Computed values

PBEsol gives NpNi2Ge2 [I4/mmm] (remark: not the ground state) a theoretical density of 10.67 g/cc, a nearest-neighbor distance averaged over all atoms of 2.480 Å, a lattice constant a of 3.987 Å, a unit cell dimension c of 9.788 Å and a mean Ni-site bond distance (CN = 4) of 2.331 Å. In experiments on it, c = 9.556 Å (ThCr2Si2 type). optPBE-vdW predicts that Cu3Ag2In [C2] (in the unit cell of Ag2Au3In) has a density of states within about 0.2 eV of the Fermi energy of 0.347 states/eV per atom. MVS predicts that Gd2MoO2 [I4/mmm] has a magnetic moment per atom of 3.60 μ_B/atom. BEEF-vdW gives HfCu2Zn [P4/mmm] a density of states within about 0.2 eV of the Fermi energy of 0.719 states/eV per atom and an avg. Fermi velocity vF of 4.477 10⁵ m/s. MACE-MPA-0 (machine-learned potential) predicts that Zr3PtNiAgAl3 [P-62c] has a heat of formation of -0.65 eV/atom. HISS predicts that MgFe2B2 [I4/mmm] has a calculated E_gap of 0.00 eV. PBEsol+U predicts that ErOs2 [Fd-3m] has a density of states within about 0.2 eV of the Fermi energy of 0.988 states/eV per atom, an electron spin polarization in an energy window around EF of 3.27 % and a maximum atom-resolved spin moment of 3.013 μ_B. r2SCAN gives V4Cr [R-3m] (-2% [0001] uniaxial strain) an atomic volume of 12.8 Å3/atom. r2SCAN gives Pb2CdBeTe4 [P3m1] an orientationally averaged effective hole mass (harmonic average) of 0.551 m_e. vdW-DF2 gives HfNAt [Pmmn] (remark: doubtful) an orientationally averaged effective hole mass (harmonic average) of 0.309 m_e. HISS predicts that Zr3Ti3Ta2N2 [Fmmm] has a density of states within about 0.2 eV of the Fermi energy of 0.433 states/eV per atom. r2SCAN predicts that MgZn3SeSTe2 [Cm] has an atomic volume of 25.6 Å3/atom. PBEsol predicts that Ti2VMoC4 [C2/m] has a bulk elastic modulus of 307 GPa. PBEsol predicts that LiNbCoAl [F-43m] (ε = -2.4% along [110], all other strain components zero) has an optical absorption threshold at 10 per micron of 1.236 eV, a 589 nm reflectivity of 67.24 %, a 589 nm refractive index of 5.651, an imaginary refractive index (589 nm) of 4.977, a 193 nm refractive index of 1.905 and an imaginary refractive index (193 nm) of 2.438. r2SCAN gives Zr5Al2Si3 [R-3m] a theoretical density of 4.717 g/cc, a nearest-neighbor distance averaged over all atoms of 2.705 Å, a lattice constant a of 3.701 Å, a unit cell dimension c of 52.92 Å and a mean Si-site bond distance (CN = 6) of 2.652 Å. r2SCAN gives SrTi3O7 [P21/m] (+2% [100] uniaxial strain) a lattice constant a of 6.776 Å, a lattice constant b of 3.789 Å, a unit cell dimension c of 10.68 Å, a theoretical density of 4.196 g/cc, a nearest-neighbor distance averaged over all atoms of 1.904 Å and a minimum first-shell distance around O of 1.771 Å. PBEsol gives Pt7Ni4 [P-1] (ε_biax = +2% in the (010) plane) a magnetic moment per atom of 0.44 μ_B/atom. PBEsol predicts that CdInAlSe4 [I-4] has a heat of formation of -0.66 eV/atom. r2SCAN gives Mo2NbSnS8 [Amm2] (-0.8% [001] uniaxial strain) a density of states within about 0.4 eV of the Fermi energy of 0.369 states/eV per atom. HSE06 predicts that MgBi4O8 [P-1] has an optical absorption threshold at 10 per micron of 2.590 eV, a 589 nm reflectivity of 18.99 %, a 589 nm refractive index of 2.544, an imaginary refractive index (589 nm) of 0.036, a 193 nm refractive index of 2.400 and an imaginary refractive index (193 nm) of 1.250. EAM (force field) predicts that Ti3Ni2Cu [P-3m1] has a G_VRH of 40.30 GPa, a polycrystalline Young's modulus (Hill) of 109.1 GPa, a c11 of 217.7 GPa, a c12 of 91.41 GPa, a c13 of 64.79 GPa and a c33 of 245.1 GPa. r2SCAN+rVV10 predicts that NbNi4 [R-3m] has a calculated E_gap of 0.00 eV. CHGNet 0.3.0 (machine-learned potential) gives BaSiO3 [R-3m] (+0.75% biaxial strain in the (0001) plane) a total energy per atom referenced to zero strain of 1.182 meV atom⁻¹ and a mean in-plane normal stress in the tension-positive convention of 1.976 GPa. PBEsol gives L10 CoPt [P4/mmm] (+3% biaxial strain in the (001) plane) a magnetic moment per atom of 1.15 μ_B/atom. In the lab, unstrained CoPt (P4/mmm) shows a net moment of 1.2 μB/atom.